Calculated properties

With r²SCAN, we obtain for Hf12ZrN7 (R-3) a magnetic moment per atom of 0.00 μ_B/atom. With r²SCAN, we obtain for K24Ag7TiF48 (P-1) an atomic volume of 16.6 A^3/atom. With r²SCAN, we obtain for the (101̄1) face of tricalcium aluminate (#166) (remark: perhaps lowered by a distortion) a surface energy γ of 1.49 J m-2. Calculations on the (110) face of Rb₂CdSnTe₄ (#121) with HSE06, as a correction to r2SCAN+rVV10 (remark: about 2.1 eV more on a face of like energy) yield a HSE06 depth of the valence band maximum below the vacuum level of 3.57 eV and an EA (HSE06) of 2.09 eV. Calculations on MgCdO₂ (#156) with DD-RSH-CAM with spin-orbit coupling yield a calculated band gap of 3.58 eV. With r²SCAN, we obtain for the (101̄7) face of sodium bismuth sulfide (#166) a surface energy γ of 0.38 J m-2. With HSE06 (on a learned potential's structures, which DFT didn't relax again where its forces were small, with any size correction from that potential's own relaxations, and in HSE06's lattice), we obtain for orthorhombic strontium stannate (#62) a HSE06 hybrid-functional 3D percolation barrier for oxygen vacancy hopping of 0.68 eV. Calculations on the (010) surface of Ti2NbGa (Cmcm) with r²SCAN yield an E_vac − EF of 4.53 eV. With r²SCAN, we obtain for the (111̄) face of BaAu₁₁Zn (#12) (remark: perhaps lowered by a distortion) a surface energy γ of 0.86 J m-2. Calculations on Ca₃Ni₄Ge₄ (#71) with r²SCAN yield a shear modulus of 52 GPa and an elastic modulus (E) of 132 GPa. With r²SCAN, we obtain for the (301) face of LaPt₂Zn₄ (#136) an E_vac − EF of 3.58 eV. Calculations on the (101) face of roquesite (copper indium sulfide) with r²SCAN yield a surface energy γ of 0.53 J m-2. With the study of a defect (r2SCAN+rVV10, along one configuration coordinate), we obtain for a P substitutional on S in beta-germanium disulfide a HR factor of the defect of 9.1 and a RT width of the acceptor PL band of 0.33 eV. Calculations on the (010) surface of Tb2RuGe2 (C2/m) with RPBE yield a DFT (RPBE) adsorption energy for H* of -0.96 eV. With HSE06, as a correction to r2SCAN+rVV10, we obtain for the (110) surface of HgBeS2 (I-42d) a HSE06 depth of the valence band maximum below the vacuum level of 6.48 eV and an EA (HSE06, most stable surface) of 3.95 eV. Calculations on KCaI3 (Cmcm) with a calculation of Ce³⁺'s light (PBEsol ΔSCF and a learned potential's force constants) yield a width of each of the two Ce³⁺ emission bands at 300 K of 155 meV. Calculations on the (210) face of orthorhombic dinickel silicide with the study of adsorption in BEEF-vdW (on RPBE's structures) yield a BEEF-vdW ensemble spread of the H* binding energy of 0.09 eV, a BEEF-vdW ensemble spread of the S* binding energy of 0.17 eV and a BEEF-vdW ensemble uncertainty in the adsorption energy difference between H and S of 0.18 eV. With r²SCAN, we obtain for the (013) face of ZrTiIr (#74) a surface energy γ of 2.43 J m-2. Calculations on the (131̄) face of AlSb₁₅Br₄₈ (#8) with r2SCAN+rVV10 yield a surface energy γ of 0.16 J m-2. With r²SCAN, we obtain for zinc-blende gallium nitride (#216) a shear modulus of 113 GPa and an elastic modulus (E) of 284 GPa. As measured, GaN (F-43m) has a Young's modulus of 293 GPa (film, Berkovich nanoindentation). As measured, GaN (P63mc) has a shear modulus of 118 GPa. Calculations on chalcopyrite MgSnSb₂ (compare: mixture) with LDA yield a LDA equilibrium volume of 33.32 A^3/atom and an energy of formation ΔEf (DFT-LDA) of -0.106 eV per atom. Calculations on the (001) face of Ca₂₃Hf₄GeO₃₂ (#8) with r²SCAN yield a surface energy γ of 0.81 J m-2. Calculations on H in an interstitial position in Hf₃Ge (#86) with r²SCAN yield a H–host binding energy for a single guest atom of 0.92 eV, a change in cell volume induced by one extra hydrogen atom of 1.7 Å^3 and a difference in total cell magnetic moment (with minus without one interstitial H atom) of 0.00 μB. Calculations on MgCdSn₂As₄ (#82) with r²SCAN yield a magnetic moment per atom of 0.00 μ_B/atom.